Calculated properties

Formula & Symmetry & System & Method & Remark & Result & experimental value \\
\hline
cobalt monosilicide & P6$_3$/mmc & - & LDA & - & near-Fermi-level density of states (DOS, window half-width ≈ 0.2 eV) 0.841 states/eV per atom & - \\
FePd$_2$Pt & Pmmm & +1.6% strain along [010], no Poisson relaxation & PBEsol & - & near-Fermi-level density of states (DOS, window half-width ≈ 0.2 eV) 0.974 states/eV per atom; average Fermi velocity 3.194 10⁵ m/s; spin polarization near E$_F$ -32.86 %; maximum local spin moment 3.127 μB; E(ε) − E(0) 3.007 meV atom⁻¹; tension-positive uniaxial stress 4.342 GPa & - \\
Ta$_3$NbC$_3$Si & Immm & - & r²SCAN & - & heat of formation -0.2 eV/atom & - \\
Zn$_5$STe$_4$ & R3m & - & PBEsol & - & volume 26 Å³ per atom & - \\
Ga$_3$AlAs$_4$ & Cc & - & PET-OMat-S (machine-learned potential) & - & volume 24 Å³ per atom & - \\
rock-salt zirconium(III) nitride & - & under biaxial strain of +2% in the (001) plane & PBE & without LO-TO splitting & highest Γ-point phonon frequency 490 cm-1 & - \\
GeSiO$_4$ & Cmmm & +1.2% [001] uniaxial strain & PBEsol & - & unit cell dimension a 6.027 angstrom; b lattice parameter 6.100 angstrom; cell parameter along the c axis 2.812 angstrom; ρ 5.290 g/cm^3; mean nearest-neighbor separation 1.807 angstrom; shortest Ge nearest-neighbour distance 1.866 angstrom & - \\
CdZnSe$_2$ & Cm & - & PBE0@PBE & - & calculated energy gap 2.4 eV & CdZnSe2 (alloy, F-43m): band gap = 2.1 eV (experimental value quoted from Adachi's 2009 compilation) \\